| crystal | space group | system | method | result | lab value |
|---|---|---|---|---|---|
| BaSrGeO4 | P21/m | La substituting for Ba, 25% La | r²SCAN | a 5.832 Å; cell length b 6.048 Å; c 7.208 Å | - |
| Mg5SSe4 | Imm2, orthorhombic | - | HSE | a 4.164 Å; cell length b 20.84 Å; c 5.883 Å; mass per unit volume 3.054 g cm⁻³; mean nearest-neighbour distance 2.527 Å; mean nearest-neighbour (NN) distance of selenium for a coordination number of 4 2.570 Å | - |
| Ba3Sc2ZrO9 | P-3m1, trigonal | Lu at the Sc position (Lu_Sc), 1 out of 4 | r²SCAN | a 5.947 Å; c 7.304 Å; avg. dopant–NN distance (6 neighbors) 2.157 Å; volumetric strain based on volume per atom 1.395 % | - |
| AlB2-type YB2 | P6/mmm, hexagonal | Lu at the Y position (Lu_Y), 1 out of 8 | r²SCAN | a 3.291 Å; c 3.846 Å; avg. dopant–NN distance (12 neighbors) 2.684 Å; volumetric strain based on volume per atom -0.969 % | - |
| KAs4O6Br | P6/mmm, hexagonal | Cd at the As position (Cd_As), 1 out of 12 | r²SCAN | a 5.332 Å; c 9.179 Å; avg. dopant–NN distance (3 neighbors) 2.192 Å; volumetric strain based on volume per atom 4.183 % | - |
| GaAlGe | - | slab cut parallel to the (110) plane, thickness t ≈ 11 Å (ordered-cell indices) | GGA-PBEsol | a 4.385 Å; cell length b 6.201 Å; mean nearest-neighbour distance 2.670 Å; separation of the outermost nuclei along the surface normal 9.130 Å | - |
| ScZr2Al | P4/mmm, tetragonal | Hf at the Zr position (Hf_Zr), 25% Hf doping | r²SCAN | a 4.365 Å; c 4.374 Å; avg. dopant–NN distance (12 neighbors) 3.089 Å; volumetric strain based on volume per atom -0.686 % | - |
| scheelite-type BaWO4 | I41/a | - | HSE | a 5.655 Å; c 12.73 Å | a = 5.604, c = 12.708 Å (X-ray powder diffraction) |